Relaxed structures from a DFT study of Ni on Si's site in Si2CN4 (Aea2)

They can include metastable forms and reference structures, such as a clean host or a free molecule. Learned potentials proposed many of the starting structures, and made any amorphous part.

A periodic cell (C12N48NiSi23, charge +1, net moment 1 μB), relaxed in HSE06 with forces of up to 0.16 eV/Å left:
84
Lattice="10.9346 0 0 5.4673 -6.963 -7.2743 5.4673 6.963 -7.2743" pbc="T T T"
C 16.394 -0.005 -14.329
C 10.78 -0.083 -14.221
C 13.675 0.012 -11.967
N 13.526 1.206 -11.953
N 13.829 -1.173 -11.94
N 19.302 -1.187 -11.876
C 19.117 -0.001 -11.89
N 18.921 1.179 -11.846
Si 7.726 -4.175 -9.761
Si 13.146 -4.15 -9.713
Si 10.431 -2.801 -9.722
Si 15.831 -2.776 -9.748
Si 11.459 2.832 -9.704
Si 16.939 2.816 -9.719
Si 8.725 4.126 -9.698
Si 14.206 4.159 -9.686
C 10.929 0.011 -9.477
C 16.457 -0.013 -9.453
N 11.094 1.197 -9.477
N 16.608 1.168 -9.455
N 10.762 -1.177 -9.423
N 16.298 -1.207 -9.399
N 11.634 -3.779 -8.961
N 17.117 -3.74 -9.035
N 8.901 -3.2 -8.972
N 14.368 -3.181 -8.959
N 7.506 3.166 -8.951
N 12.974 3.192 -8.963
N 15.713 3.744 -8.958
N 10.238 3.788 -8.954
Si 11.49 -4.163 -7.289
Si 8.792 -2.801 -7.307
Si 14.177 -2.774 -7.282
Si 7.669 2.794 -7.283
Si 13.137 2.831 -7.289
Si 10.405 4.143 -7.283
Si 15.886 4.083 -7.287
Ni 5.858 -4.261 -7.225
N 13.675 -1.179 -7.09
C 13.602 0.017 -7.086
N 11.089 -5.78 -7.039
N 8.311 -1.233 -7.001
C 8.169 -0.036 -7.044
N 8.028 1.147 -7.041
N 13.515 1.209 -7.038
N 5.404 5.689 -7.044
N 10.754 5.773 -7.019
N 5.197 -5.857 -6.777
N 7.569 -3.776 -6.508
N 12.999 -3.798 -6.536
N 10.261 -3.198 -6.531
N 15.693 -2.987 -6.497
N 6.157 3.116 -6.531
N 11.625 3.18 -6.536
N 8.891 3.754 -6.543
N 14.365 3.788 -6.545
Si 13.144 -4.152 -4.858
Si 10.415 -2.81 -4.852
Si 11.475 2.819 -4.867
Si 8.725 4.143 -4.883
Si 14.214 4.159 -4.878
Si 7.681 -4.124 -4.791
Si 4.924 -2.765 -4.812
Si 6.003 2.814 -4.848
N 10.765 -1.171 -4.649
C 10.93 0.015 -4.626
N 11.089 1.203 -4.551
C 5.452 0.019 -4.519
N 5.616 1.204 -4.548
N 5.286 -1.164 -4.429
N 6.157 -3.758 -4.106
N 11.629 -3.773 -4.109
N 3.417 -3.189 -4.091
N 8.903 -3.157 -4.088
N 7.519 3.192 -4.109
N 13.015 3.152 -4.145
N 4.79 3.8 -4.117
N 10.248 3.805 -4.132
N 2.873 -1.197 -2.167
C 2.67 -0.022 -2.17
C 8.23 0.009 -2.187
N 8.07 1.197 -2.181
N 8.393 -1.178 -2.147
N 2.457 1.165 -2.111

A periodic cell (C12N48NiSi23, charge +1, net moment 5 μB), relaxed in HSE06 with forces of up to 0.15 eV/Å left:
84
Lattice="10.9346 0 0 5.4673 -6.963 -7.2743 5.4673 6.963 -7.2743" pbc="T T T"
C 16.399 -0.01 -14.327
C 10.793 -0.105 -14.214
C 13.666 0.015 -11.96
N 13.515 1.209 -11.962
N 13.822 -1.17 -11.917
N 19.306 -1.185 -11.879
C 19.121 -0.001 -11.893
N 18.925 1.18 -11.849
Si 7.71 -4.166 -9.749
Si 13.146 -4.15 -9.716
Si 10.427 -2.811 -9.716
Si 15.84 -2.781 -9.739
Si 11.461 2.82 -9.691
Si 16.931 2.813 -9.716
Si 8.715 4.131 -9.685
Si 14.207 4.161 -9.688
C 10.934 0.001 -9.468
C 16.435 -0.01 -9.461
N 11.113 1.185 -9.464
N 16.588 1.171 -9.472
N 10.755 -1.185 -9.418
N 16.276 -1.201 -9.39
N 11.637 -3.782 -8.96
N 17.114 -3.734 -9.03
N 8.905 -3.202 -8.971
N 14.358 -3.17 -8.964
N 12.973 3.203 -8.957
N 15.707 3.742 -8.954
N 10.234 3.777 -8.952
N 7.5 3.165 -8.95
Ni 5.899 -4.285 -7.275
Si 11.481 -4.168 -7.289
Si 8.788 -2.807 -7.307
Si 14.131 -2.762 -7.305
Si 7.672 2.787 -7.283
Si 13.131 2.849 -7.283
Si 10.394 4.143 -7.28
Si 15.89 4.077 -7.284
N 13.71 -1.158 -7.087
C 13.623 0.039 -7.079
N 11.105 -5.786 -7.039
N 8.339 -1.226 -7.005
C 8.201 -0.031 -7.049
N 8.067 1.154 -7.047
N 13.528 1.226 -7.023
N 5.441 5.665 -7.023
N 10.751 5.77 -7.017
N 5.218 -5.879 -6.804
N 12.995 -3.791 -6.529
N 7.539 -3.729 -6.502
N 10.268 -3.193 -6.532
N 15.655 -3.043 -6.482
N 6.155 3.092 -6.535
N 11.618 3.185 -6.529
N 8.879 3.766 -6.54
N 14.363 3.795 -6.542
Si 10.407 -2.804 -4.855
Si 6.005 2.817 -4.851
Si 11.468 2.826 -4.857
Si 8.723 4.153 -4.878
Si 14.215 4.158 -4.871
Si 13.128 -4.155 -4.848
Si 7.674 -4.122 -4.806
Si 4.916 -2.782 -4.776
N 10.767 -1.169 -4.644
C 5.461 0.015 -4.563
C 10.928 0.018 -4.626
N 5.632 1.195 -4.563
N 11.086 1.207 -4.558
N 5.287 -1.173 -4.508
N 6.152 -3.765 -4.095
N 11.618 -3.769 -4.106
N 3.407 -3.199 -4.081
N 8.892 -3.155 -4.09
N 7.515 3.195 -4.111
N 13.009 3.162 -4.14
N 4.79 3.793 -4.113
N 10.243 3.815 -4.129
N 2.888 -1.191 -2.175
C 2.68 -0.015 -2.178
C 8.235 0.011 -2.186
N 8.062 1.196 -2.188
N 8.408 -1.174 -2.136
N 2.468 1.169 -2.123

A periodic cell (C12N48NiSi23, charge +1, net moment 3 μB), relaxed in HSE06 with forces of up to 0.22 eV/Å left:
84
Lattice="10.9346 0 0 5.4673 -6.963 -7.2743 5.4673 6.963 -7.2743" pbc="T T T"
C 10.888 -0.139 -14.284
C 16.404 0.006 -14.321
N 13.807 -1.19 -11.888
N 19.326 -1.171 -11.894
C 13.649 0 -11.879
C 19.14 0.015 -11.903
N 18.956 1.197 -11.867
N 13.474 1.184 -11.825
Si 7.73 -4.164 -9.739
Si 13.15 -4.156 -9.7
Si 10.428 -2.797 -9.71
Si 15.836 -2.78 -9.733
Si 11.458 2.828 -9.709
Si 16.96 2.8 -9.731
Si 8.728 4.138 -9.683
Si 14.202 4.142 -9.707
C 10.937 0.013 -9.463
C 16.469 -0.021 -9.456
N 16.642 1.158 -9.467
N 10.769 -1.174 -9.429
N 16.29 -1.209 -9.388
N 11.102 1.199 -9.447
N 11.638 -3.776 -8.96
N 17.125 -3.73 -9.004
N 8.91 -3.199 -8.964
N 14.37 -3.184 -8.952
N 12.967 3.208 -8.959
N 15.703 3.697 -8.962
N 7.506 3.178 -8.94
N 10.242 3.787 -8.946
Si 11.481 -4.147 -7.282
Si 8.764 -2.832 -7.28
Si 14.149 -2.751 -7.29
Si 7.698 2.788 -7.276
Si 13.122 2.84 -7.289
Si 15.867 3.979 -7.298
Si 10.404 4.158 -7.276
Ni 5.924 -4.154 -7.178
N 5.445 5.634 -7.17
N 13.637 -1.158 -7.134
C 8.221 -0.021 -7.065
C 13.592 0.038 -7.101
N 11.111 -5.772 -7.03
N 8.369 -1.208 -7.045
N 8.07 1.168 -7.038
N 13.541 1.232 -7.025
N 10.76 5.784 -7.013
N 5.36 -5.912 -6.857
N 7.596 -3.809 -6.51
N 12.997 -3.785 -6.536
N 10.283 -3.161 -6.537
N 15.647 -2.993 -6.483
N 6.175 3.129 -6.509
N 11.622 3.191 -6.527
N 8.891 3.777 -6.534
N 14.361 3.793 -6.536
Si 13.149 -4.133 -4.861
Si 10.414 -2.802 -4.862
Si 11.478 2.825 -4.857
Si 8.732 4.15 -4.866
Si 14.216 4.166 -4.859
Si 7.682 -4.138 -4.838
Si 4.925 -2.765 -4.798
Si 6.017 2.815 -4.818
N 10.767 -1.167 -4.608
C 10.938 0.018 -4.611
N 11.106 1.207 -4.555
C 5.457 0.025 -4.522
N 5.61 1.212 -4.531
N 5.299 -1.159 -4.449
N 6.155 -3.767 -4.111
N 11.635 -3.768 -4.114
N 3.413 -3.174 -4.078
N 8.906 -3.172 -4.099
N 7.536 3.173 -4.098
N 13.013 3.174 -4.127
N 4.801 3.814 -4.117
N 10.253 3.803 -4.117
C 2.675 -0.016 -2.174
C 8.257 0.001 -2.172
N 8.081 1.187 -2.156
N 2.887 -1.19 -2.144
N 8.454 -1.182 -2.126
N 2.447 1.165 -2.143

A periodic cell (C12N48NiSi23, charge +2, net moment 4 μB), relaxed in DD-RSH-CAM with forces of up to 0.17 eV/Å left:
84
Lattice="10.9346 0 0 5.4673 -6.963 -7.2743 5.4673 6.963 -7.2743" pbc="T T T"
C 16.392 0.023 -14.343
C 10.783 -0.243 -14.092
N 19.362 -1.165 -11.977
C 13.664 0.024 -11.976
N 13.472 1.205 -12.028
N 13.836 -1.15 -11.912
C 19.139 0.007 -11.939
N 18.921 1.176 -11.87
Si 7.742 -4.158 -9.762
Si 13.159 -4.151 -9.704
Si 10.445 -2.791 -9.709
Si 15.836 -2.75 -9.747
Si 11.459 2.836 -9.677
Si 16.963 2.801 -9.719
Si 8.719 4.154 -9.668
Si 14.216 4.164 -9.67
N 10.734 -1.156 -9.456
C 10.933 0.021 -9.491
C 16.463 -0.012 -9.463
N 16.672 1.149 -9.513
N 11.13 1.195 -9.484
N 16.251 -1.188 -9.358
N 17.148 -3.676 -9.047
N 11.667 -3.741 -8.937
N 8.931 -3.221 -8.95
N 14.396 -3.214 -8.937
N 7.5 3.204 -8.922
N 12.962 3.241 -8.941
N 15.698 3.664 -8.939
N 10.231 3.791 -8.936
Ni 5.928 -4.419 -7.283
Si 11.496 -4.148 -7.273
Si 8.827 -2.779 -7.295
Si 14.126 -2.749 -7.302
Si 7.706 2.787 -7.272
Si 13.101 2.843 -7.28
Si 15.873 3.921 -7.281
Si 10.395 4.182 -7.271
N 5.478 5.578 -7.153
N 11.132 -5.767 -7.058
N 13.786 -1.139 -7.138
C 8.211 -0.024 -7.069
C 13.611 0.041 -7.115
N 8.083 1.153 -7.076
N 13.437 1.21 -7.054
N 8.331 -1.215 -7.02
N 10.708 5.817 -7.037
N 5.161 -6.058 -6.526
N 13.005 -3.765 -6.51
N 7.593 -3.723 -6.471
N 10.288 -3.177 -6.512
N 6.19 3.09 -6.5
N 11.621 3.241 -6.515
N 14.371 3.737 -6.528
N 8.89 3.774 -6.524
N 15.624 -3.106 -6.445
Si 11.475 2.844 -4.857
Si 8.731 4.166 -4.867
Si 14.227 4.156 -4.87
Si 7.702 -4.109 -4.766
Si 13.145 -4.148 -4.835
Si 10.432 -2.778 -4.837
Si 6.022 2.813 -4.813
Si 4.922 -2.769 -4.748
N 5.286 -1.151 -4.638
N 10.759 -1.137 -4.638
C 5.476 0.026 -4.593
C 10.934 0.041 -4.637
N 11.106 1.222 -4.587
N 5.665 1.194 -4.511
N 6.174 -3.733 -4.076
N 11.647 -3.741 -4.092
N 3.425 -3.201 -4.053
N 8.928 -3.159 -4.062
N 7.527 3.214 -4.089
N 13.018 3.181 -4.137
N 4.798 3.793 -4.102
N 10.245 3.821 -4.119
N 2.903 -1.149 -2.209
C 2.652 0.007 -2.175
C 8.269 0.01 -2.177
N 8.044 1.18 -2.2
N 8.517 -1.155 -2.098
N 2.373 1.178 -2.078

A periodic cell (C12N48NiSi23, net moment 4 μB), relaxed in DD-RSH-CAM:
84
Lattice="10.9346 0 0 5.4673 -6.963 -7.2743 5.4673 6.963 -7.2743" pbc="T T T"
C 16.396 0.015 -14.352
C 10.856 -0.133 -14.339
N 13.871 -1.156 -11.865
N 19.332 -1.172 -11.928
C 13.669 0.023 -11.874
C 19.143 0.005 -11.933
N 18.943 1.178 -11.889
N 13.474 1.196 -11.831
Si 7.753 -4.175 -9.756
Si 13.141 -4.151 -9.694
Si 10.418 -2.796 -9.7
Si 15.828 -2.782 -9.733
Si 11.465 2.838 -9.697
Si 16.948 2.799 -9.7
Si 8.718 4.125 -9.663
Si 14.223 4.15 -9.672
N 10.717 -1.153 -9.485
C 10.93 0.02 -9.499
C 16.463 -0.029 -9.476
N 16.654 1.137 -9.504
N 11.139 1.192 -9.471
N 16.277 -1.212 -9.403
N 17.139 -3.729 -9.025
N 11.646 -3.738 -8.933
N 8.912 -3.219 -8.938
N 14.388 -3.228 -8.928
N 7.499 3.173 -8.916
N 12.962 3.232 -8.936
N 15.705 3.685 -8.928
N 10.23 3.765 -8.924
Si 11.481 -4.133 -7.264
Si 8.76 -2.838 -7.252
Si 14.17 -2.771 -7.262
Si 7.686 2.784 -7.252
Si 13.13 2.836 -7.275
Si 15.899 4.057 -7.265
Si 10.396 4.163 -7.265
N 13.652 -1.165 -7.195
N 5.363 -5.915 -7.068
N 11.118 -5.772 -7.066
Ni 5.926 -4.193 -7.148
N 8.425 -1.189 -7.093
C 8.259 -0.013 -7.082
C 13.568 0.02 -7.136
N 8.099 1.168 -7.034
N 13.47 1.204 -7.046
N 5.423 5.631 -7.023
N 10.737 5.801 -7.05
N 7.594 -3.767 -6.468
N 12.981 -3.767 -6.507
N 10.278 -3.173 -6.507
N 15.636 -2.997 -6.451
N 6.169 3.09 -6.503
N 11.629 3.222 -6.514
N 14.378 3.746 -6.523
N 8.887 3.781 -6.513
Si 11.475 2.831 -4.856
Si 8.721 4.172 -4.853
Si 14.224 4.159 -4.872
Si 7.69 -4.114 -4.82
Si 13.149 -4.143 -4.841
Si 4.91 -2.762 -4.793
Si 10.421 -2.804 -4.836
Si 6.009 2.806 -4.824
N 10.773 -1.159 -4.621
C 10.949 0.019 -4.63
N 11.125 1.2 -4.593
C 5.448 0.02 -4.5
N 5.661 1.19 -4.525
N 5.23 -1.147 -4.412
N 11.643 -3.761 -4.083
N 6.164 -3.733 -4.086
N 8.923 -3.174 -4.062
N 7.512 3.215 -4.082
N 13.002 3.197 -4.125
N 4.781 3.775 -4.09
N 10.237 3.782 -4.107
N 3.416 -3.203 -4.046
C 2.69 -0.029 -2.206
C 8.239 0.003 -2.195
N 2.488 1.151 -2.229
N 7.991 1.169 -2.216
N 2.883 -1.197 -2.142
N 8.487 -1.162 -2.138

A periodic cell (C12N48NiSi23, charge -1, net moment 3 μB), relaxed in DD-RSH-CAM with forces of up to 0.14 eV/Å left:
84
Lattice="10.9346 0 0 5.4673 -6.963 -7.2743 5.4673 6.963 -7.2743" pbc="T T T"
C 16.39 0.017 -14.354
C 10.863 -0.13 -14.243
N 13.863 -1.15 -11.906
N 19.371 -1.166 -11.931
C 13.66 0.026 -11.878
C 19.148 0.005 -11.933
N 18.916 1.172 -11.89
N 13.461 1.197 -11.8
Si 7.683 -4.143 -9.717
Si 13.158 -4.134 -9.688
Si 10.416 -2.813 -9.695
Si 15.891 -2.842 -9.701
Si 11.464 2.838 -9.699
Si 16.936 2.794 -9.697
Si 8.711 4.141 -9.667
Si 14.22 4.15 -9.674
N 10.741 -1.161 -9.504
N 16.2 -1.189 -9.474
C 10.937 0.015 -9.509
C 16.406 -0.02 -9.506
N 11.132 1.191 -9.473
N 16.61 1.155 -9.498
N 17.115 -3.793 -9.052
N 11.654 -3.744 -8.933
N 8.922 -3.212 -8.94
N 14.386 -3.208 -8.926
N 7.496 3.175 -8.92
N 12.96 3.234 -8.932
N 15.705 3.708 -8.925
N 10.226 3.764 -8.928
Si 11.478 -4.128 -7.265
Si 8.748 -2.847 -7.262
Si 14.181 -2.778 -7.262
Si 7.686 2.782 -7.258
Si 13.129 2.841 -7.27
Si 15.906 4.071 -7.258
Si 10.391 4.16 -7.267
Ni 5.931 -4.217 -7.239
N 13.663 -1.163 -7.16
N 11.119 -5.771 -7.062
N 8.419 -1.192 -7.077
C 8.257 -0.016 -7.081
C 13.57 0.02 -7.123
N 13.462 1.206 -7.05
N 10.727 5.804 -7.058
N 8.107 1.168 -7.044
N 5.451 5.63 -7.004
N 5.358 -5.918 -6.88
N 7.596 -3.782 -6.472
N 12.976 -3.766 -6.506
N 10.273 -3.172 -6.507
N 15.643 -3.013 -6.46
N 6.169 3.08 -6.505
N 11.63 3.232 -6.511
N 8.885 3.778 -6.512
N 14.38 3.751 -6.52
Si 14.228 4.149 -4.862
Si 7.678 -4.118 -4.83
Si 13.143 -4.141 -4.84
Si 4.907 -2.774 -4.813
Si 10.414 -2.802 -4.835
Si 6.019 2.801 -4.824
Si 11.477 2.842 -4.842
Si 8.733 4.174 -4.846
N 10.757 -1.159 -4.611
C 10.948 0.018 -4.645
N 11.139 1.194 -4.642
C 5.456 0.012 -4.508
N 5.701 1.177 -4.527
N 5.21 -1.149 -4.429
N 11.639 -3.755 -4.081
N 6.163 -3.723 -4.082
N 8.915 -3.179 -4.063
N 7.517 3.22 -4.08
N 13.003 3.206 -4.12
N 4.791 3.766 -4.091
N 10.237 3.787 -4.109
N 3.419 -3.214 -4.047
N 2.604 1.174 -2.257
N 2.875 -1.193 -2.153
C 2.738 -0.008 -2.224
C 8.237 0.008 -2.202
N 8.005 1.177 -2.219
N 8.464 -1.162 -2.149

A periodic cell (C12N48NiSi23, charge -2, net moment 2 μB), relaxed in DD-RSH-CAM:
84
Lattice="10.9346 0 0 5.4673 -6.963 -7.2743 5.4673 6.963 -7.2743" pbc="T T T"
C 16.381 0.031 -14.367
C 10.829 -0.177 -13.977
N 19.402 -1.167 -11.954
N 13.829 -1.138 -11.935
C 13.657 0.044 -11.862
C 19.142 -0.003 -11.945
N 18.854 1.151 -11.886
N 13.494 1.215 -11.735
Si 7.674 -4.134 -9.734
Si 13.166 -4.121 -9.694
Si 15.906 -2.855 -9.703
Si 10.414 -2.811 -9.707
Si 16.938 2.795 -9.703
Si 11.467 2.851 -9.715
Si 8.716 4.137 -9.678
Si 14.227 4.152 -9.68
N 10.748 -1.155 -9.536
N 16.194 -1.184 -9.493
C 10.939 0.022 -9.531
C 16.408 -0.018 -9.512
N 11.126 1.2 -9.482
N 16.619 1.158 -9.492
N 17.111 -3.82 -9.117
N 8.926 -3.21 -8.952
N 11.657 -3.738 -8.944
N 14.387 -3.198 -8.938
N 7.499 3.177 -8.928
N 12.963 3.235 -8.939
N 15.709 3.707 -8.932
N 10.229 3.768 -8.93
Si 11.485 -4.11 -7.271
Si 8.741 -2.868 -7.26
Si 14.198 -2.768 -7.263
Si 7.69 2.78 -7.268
Si 13.127 2.839 -7.277
Si 15.917 4.075 -7.265
Si 10.392 4.167 -7.274
Ni 5.892 -4.367 -7.243
N 13.587 -1.168 -7.208
N 11.097 -5.756 -7.082
N 8.422 -1.191 -7.104
C 8.273 -0.016 -7.1
C 13.525 0.015 -7.147
N 8.141 1.173 -7.058
N 13.441 1.204 -7.054
N 10.73 5.815 -7.067
N 5.464 5.619 -7.038
N 7.64 -3.808 -6.471
N 12.986 -3.776 -6.516
N 10.298 -3.137 -6.52
N 15.627 -2.955 -6.462
N 6.171 3.057 -6.515
N 11.632 3.245 -6.517
N 14.388 3.738 -6.536
N 8.884 3.789 -6.525
N 5.304 -6.017 -6.362
Si 7.683 -4.106 -4.852
Si 14.244 4.143 -4.883
Si 8.729 4.192 -4.859
Si 13.143 -4.15 -4.849
Si 4.903 -2.776 -4.839
Si 10.418 -2.789 -4.842
Si 6.029 2.791 -4.832
Si 11.479 2.865 -4.843
N 11.122 1.215 -4.655
N 10.768 -1.143 -4.605
C 10.947 0.036 -4.649
C 5.455 0.008 -4.485
N 5.732 1.169 -4.518
N 5.18 -1.143 -4.389
N 6.174 -3.698 -4.084
N 11.64 -3.746 -4.086
N 8.925 -3.164 -4.065
N 7.525 3.222 -4.09
N 13.021 3.205 -4.15
N 4.801 3.758 -4.103
N 10.236 3.819 -4.129
N 3.422 -3.241 -4.047
N 2.623 1.173 -2.287
N 2.876 -1.196 -2.173
N 8.448 -1.159 -2.152
C 2.747 -0.009 -2.247
C 8.239 0.014 -2.204
N 8.025 1.187 -2.219

A periodic cell (C12N48NiSi23, charge -3, net moment 1 μB), relaxed in DD-RSH-CAM:
84
Lattice="10.9346 0 0 5.4673 -6.963 -7.2743 5.4673 6.963 -7.2743" pbc="T T T"
C 21.492 -0.179 -14.281
C 16.424 0.029 -14.349
N 19.383 -1.176 -11.936
N 13.903 -1.108 -11.869
C 19.165 -0.003 -11.926
C 13.648 0.064 -11.892
N 13.405 1.226 -11.859
N 18.916 1.16 -11.852
Si 7.707 -4.167 -9.721
Si 13.193 -4.119 -9.675
Si 15.954 -2.916 -9.658
Si 10.438 -2.813 -9.697
Si 16.953 2.768 -9.675
Si 11.485 2.866 -9.692
Si 14.249 4.145 -9.655
Si 8.723 4.125 -9.636
N 10.782 -1.151 -9.543
C 16.444 -0.058 -9.474
C 10.97 0.025 -9.53
N 16.614 1.131 -9.474
N 11.155 1.204 -9.482
N 16.271 -1.229 -9.438
N 17.134 -3.926 -9.175
N 11.682 -3.733 -8.925
N 8.955 -3.213 -8.945
N 14.406 -3.198 -8.921
N 7.516 3.145 -8.896
N 12.979 3.238 -8.91
N 15.734 3.703 -8.909
N 10.24 3.756 -8.89
Si 8.78 -2.835 -7.262
N 13.503 -1.17 -7.283
Ni 5.836 -4.347 -7.151
Si 11.521 -4.106 -7.25
Si 14.217 -2.749 -7.246
N 8.59 -1.129 -7.18
C 13.491 0.009 -7.172
Si 7.705 2.795 -7.227
Si 13.143 2.835 -7.249
Si 15.942 4.098 -7.239
Si 10.414 4.166 -7.238
N 15.697 -6.027 -7.077
N 11.142 -5.758 -7.063
C 8.362 0.027 -7.091
N 10.772 5.814 -7.05
N 8.166 1.203 -6.964
N 13.453 1.2 -7.035
N 5.504 5.612 -6.879
N 13.013 -3.768 -6.486
N 7.639 -3.659 -6.451
N 10.328 -3.146 -6.502
N 6.185 3.062 -6.494
N 11.647 3.237 -6.483
N 14.406 3.737 -6.526
N 8.896 3.82 -6.498
N 15.609 -2.779 -6.403
Si 7.657 -4.053 -4.875
Si 14.267 4.14 -4.874
Si 13.173 -4.144 -4.823
Si 10.432 -2.813 -4.819
Si 4.904 -2.723 -4.798
Si 6.059 2.806 -4.813
Si 11.507 2.855 -4.797
Si 8.761 4.216 -4.825
N 11.147 1.193 -4.652
N 10.781 -1.163 -4.574
C 10.966 0.017 -4.628
N 5.758 1.186 -4.499
C 5.467 0.032 -4.4
N 5.185 -1.111 -4.236
N 13.071 3.173 -4.151
N 11.657 -3.771 -4.062
N 6.178 -3.66 -4.05
N 7.549 3.246 -4.068
N 4.826 3.765 -4.092
N 10.26 3.818 -4.105
N 3.435 -3.234 -4.002
N 8.944 -3.195 -4.034
N 2.757 1.153 -2.319
N 8.004 1.172 -2.26
C 2.804 -0.028 -2.224
C 8.259 0.011 -2.201
N 2.864 -1.221 -2.097
N 8.489 -1.16 -2.129

A periodic cell (C12N48NiSi23, charge -4, net moment 2 μB), relaxed in DD-RSH-CAM with forces of up to 0.11 eV/Å left:
84
Lattice="10.9346 0 0 5.4673 -6.963 -7.2743 5.4673 6.963 -7.2743" pbc="T T T"
C 21.485 -0.176 -14.307
N 19.37 -1.166 -11.946
N 13.834 -1.112 -11.853
C 19.148 0.006 -11.932
C 13.613 0.065 -11.909
N 13.376 1.23 -11.891
N 18.924 1.172 -11.838
Si 7.676 -4.157 -9.739
Si 13.16 -4.117 -9.697
Si 15.918 -2.91 -9.68
Si 10.424 -2.823 -9.712
Si 16.931 2.777 -9.697
Si 11.447 2.878 -9.704
Si 8.704 4.131 -9.656
Si 14.222 4.146 -9.675
N 10.766 -1.153 -9.566
C 10.948 0.025 -9.552
N 16.227 -1.217 -9.469
C 16.412 -0.048 -9.501
N 16.594 1.139 -9.489
N 11.128 1.206 -9.503
N 17.109 -3.9 -9.184
N 8.933 -3.21 -8.968
N 11.656 -3.746 -8.947
N 14.375 -3.195 -8.94
N 7.49 3.155 -8.913
N 12.951 3.237 -8.931
N 15.708 3.705 -8.925
N 10.211 3.769 -8.908
Si 11.475 -4.201 -7.259
Si 8.772 -2.834 -7.281
Si 14.175 -2.756 -7.264
N 13.483 -1.161 -7.301
Si 13.104 2.846 -7.264
Si 15.911 4.097 -7.255
Ni 5.82 -4.329 -7.168
N 8.579 -1.12 -7.218
C 13.471 0.018 -7.194
Si 7.687 2.808 -7.243
Si 10.404 4.259 -7.248
N 15.711 -6.02 -7.111
C 8.336 0.032 -7.12
N 13.442 1.209 -7.061
N 8.12 1.204 -6.986
N 11.122 -5.778 -6.92
N 5.479 5.61 -6.897
N 10.743 5.833 -6.918
N 12.98 -3.763 -6.507
N 7.611 -3.631 -6.466
N 10.314 -3.136 -6.533
N 6.155 3.062 -6.515
N 11.609 3.224 -6.513
N 14.377 3.742 -6.542
N 8.87 3.824 -6.519
N 15.577 -2.777 -6.428
Si 7.633 -4.05 -4.896
Si 13.141 -4.145 -4.852
Si 10.407 -2.817 -4.854
Si 8.738 4.226 -4.855
Si 14.237 4.151 -4.89
Si 4.875 -2.728 -4.822
Si 6.035 2.809 -4.832
Si 11.476 2.864 -4.831
N 11.128 1.195 -4.664
N 10.745 -1.16 -4.596
C 10.939 0.019 -4.646
N 5.731 1.188 -4.516
C 5.442 0.033 -4.422
N 5.161 -1.111 -4.275
N 13.039 3.183 -4.17
N 11.636 -3.753 -4.075
N 6.152 -3.657 -4.068
N 8.921 -3.197 -4.052
N 7.524 3.247 -4.093
N 4.798 3.766 -4.113
N 10.225 3.808 -4.119
N 3.405 -3.229 -4.025
C 2.767 -0.021 -2.251
N 2.704 1.159 -2.344
N 8.018 1.178 -2.302
N 8.467 -1.16 -2.156
C 8.242 0.013 -2.229
N 2.818 -1.215 -2.143
C 5.468 0.029 -0.135

A periodic cell (C12N48NiSi23, net moment 2 μB), relaxed in DD-RSH-CAM with forces of up to 0.40 eV/Å left:
84
Lattice="10.9346 0 0 5.4673 -6.963 -7.2743 5.4673 6.963 -7.2743" pbc="T T T"
C 16.39 0.019 -14.356
C 10.87 -0.144 -14.313
N 19.332 -1.176 -11.94
C 13.672 0.028 -11.869
C 19.139 0.001 -11.94
N 18.936 1.174 -11.893
N 13.883 -1.15 -11.849
N 13.468 1.199 -11.833
Si 7.752 -4.177 -9.756
Si 13.143 -4.147 -9.694
Si 10.418 -2.794 -9.705
Si 15.829 -2.779 -9.731
Si 11.462 2.842 -9.7
Si 16.946 2.799 -9.702
Si 8.718 4.123 -9.665
Si 14.221 4.152 -9.671
N 10.715 -1.15 -9.494
C 10.926 0.024 -9.506
C 16.47 -0.031 -9.474
N 16.645 1.137 -9.514
N 11.133 1.196 -9.478
N 16.302 -1.216 -9.389
N 17.138 -3.733 -9.029
N 11.647 -3.733 -8.936
N 8.914 -3.221 -8.94
N 14.387 -3.222 -8.927
N 7.495 3.176 -8.917
N 12.958 3.236 -8.936
N 15.703 3.684 -8.93
N 10.228 3.767 -8.923
Si 11.483 -4.131 -7.267
Si 8.763 -2.837 -7.254
Si 14.179 -2.774 -7.258
Si 7.684 2.784 -7.253
Si 13.122 2.837 -7.276
Si 15.899 4.046 -7.265
Si 10.387 4.168 -7.264
Ni 5.932 -4.203 -7.155
N 13.688 -1.162 -7.177
N 11.124 -5.77 -7.074
N 8.436 -1.187 -7.1
C 8.267 -0.011 -7.088
C 13.564 0.019 -7.131
N 13.423 1.199 -7.055
N 10.719 5.808 -7.051
N 5.383 -5.924 -7.026
N 8.107 1.17 -7.041
N 5.429 5.616 -7.012
N 7.596 -3.764 -6.468
N 12.981 -3.764 -6.509
N 10.278 -3.174 -6.508
N 15.642 -3.013 -6.451
N 6.164 3.073 -6.502
N 11.626 3.235 -6.515
N 14.378 3.734 -6.524
N 8.88 3.785 -6.509
Si 11.473 2.835 -4.859
Si 14.223 4.154 -4.875
Si 7.69 -4.11 -4.82
Si 13.147 -4.146 -4.844
Si 4.905 -2.766 -4.797
Si 10.422 -2.801 -4.837
Si 6.012 2.8 -4.821
Si 8.722 4.177 -4.848
N 10.776 -1.156 -4.623
C 10.945 0.022 -4.635
N 11.115 1.205 -4.6
C 5.45 0.019 -4.496
N 5.683 1.186 -4.494
N 5.213 -1.145 -4.435
N 11.641 -3.76 -4.084
N 6.165 -3.725 -4.088
N 8.923 -3.17 -4.062
N 7.512 3.221 -4.081
N 13.001 3.192 -4.126
N 4.779 3.77 -4.094
N 10.239 3.787 -4.106
N 3.416 -3.213 -4.046
N 2.893 -1.195 -2.155
C 2.684 -0.03 -2.208
C 8.243 0.007 -2.193
N 2.464 1.148 -2.219
N 8 1.174 -2.213
N 8.491 -1.159 -2.134
